DFT results

Within GGA-PBE, monoclinic silicon dioxide(0 1 0) surface (Cc, No. 9) (13.2 Å film) is found to have a calculated direct gap Eg,dir of 1.642 eV. When bulk SiO2 (P42/mnm) is measured, the optical gap is 8.75 eV (single crystal, 290 K, optical absorption threshold). W2MoSi6 (C222) was studied in HSE06+D3(BJ)-ATM, where its calculated direct gap Eg,dir equals 1.003 eV.